{"formula": "magnesium indium sulfide MgIn2S4", "sg": "R-3m, rhombohedral", "xc": "HSE06+D3", "mean atomic volume [Å^3/atom]": 23.9, "measured": "MgIn2S4 (Fd-3m): volume = 21.80 Å³/atom (diffraction)"}
{"formula": "NbW3S5Te3", "sg": "P3m1, trigonal", "case": "-1.5% biaxial strain in the (0001) plane", "xc": "rev-vdW-DF2", "mean atomic volume [Å^3/atom]": 20.3}
{"formula": "intermetallic Ti3RuCoCu", "sg": "I4/mmm, tetragonal", "case": "I4/mmm order with 100% unlike pairs", "xc": "GGA-PBEsol", "mean atomic volume [Å^3/atom]": 13.6}
{"formula": "wurtzite CdSe", "sg": "P63mc, hexagonal", "xc": "HSE", "mean atomic volume [Å^3/atom]": 29.0, "measured": "volume = 28.05 Å³/atom (diffraction)"}
{"formula": "V5Se2S2", "sg": "C2/m, monoclinic", "xc": "GGA-PBEsol", "mean atomic volume [Å^3/atom]": 14.4}
{"formula": "Ga2Si2Se7", "sg": "C2/m, monoclinic", "xc": "r²SCAN", "mean atomic volume [Å^3/atom]": 25.7}
{"formula": "titanium gallium nitride Ti8GaN4", "sg": "I4/m, tetragonal", "xc": "MACE-MPA-0 (machine-learned potential)", "mean atomic volume [Å^3/atom]": 12.6}
{"formula": "sodium lead zinc sulfide Na2PbZn2S4", "sg": "C2/m, monoclinic", "xc": "GGA-PBEsol", "mean atomic volume [Å^3/atom]": 22.7}